Computed values

When Mn₃AuN [P4̄m2, No. 115] (-3% biaxial strain in the (110) plane) is calculated with PBEsol+DMFT, the largest long-lived d-shell local moment in the paramagnetic state is 3.517 Bohr magnetons and the max. instantaneous d moment is 3.687 Bohr magnetons.
When Sc<sub>4</sub>ZrFe<sub>5</sub> [P4/mmm] (external pressure of 6 GPa) is calculated with DFT-r2SCAN, the calculated band-gap energy is 0.00 eV.
When Cd<sub>2</sub>Hg<sub>3</sub>Se<sub>2</sub>TeS<sub>2</sub> [Pm] is calculated with DFT-HSE06, the calculated E<sub>g</sub> (direct) is 0.225 eV.
We ran PET-OMat-S (machine-learned potential) on Cu<sub>2</sub>SiSe<sub>3</sub> [Cm] (Cm-ordered) and found that its speed of sound (shear waves, polycrystal) is 1.754 km s⁻¹ and its Debye temperature derived from elastic moduli is 211.6 K.
We ran DFT-r2SCAN on RuAuF<sub>6</sub> [P-31c] (remark: doubtful: the gap is so narrow that the bands may be inverted) and found that its directionally averaged hole effective mass (harmonic mean) is 1.203 m_0.
When VSi [P2<sub>1</sub>3] is calculated with MS2, the density of states within about 0.2 eV of the Fermi energy is 0.450 states/eV per atom.
When Mg3CdZnSeTe4 [Cm] is calculated with MACE-MPA-0 (machine-learned potential), the mean atomic volume is 32.5 A^3/atom.
We ran DFT-HSE06 on Sr<sub>2</sub>LuRuO<sub>6</sub> [P4/mmm] (remark: not the ground state) and found that its largest single-site spin moment (m<sub>max</sub>) is 2.022 Bohr magnetons. Measurements on Sr2LuRuO6 (P21/c) find an ordered moment of 2.1 μB (powder, for Ru, neutron diffraction).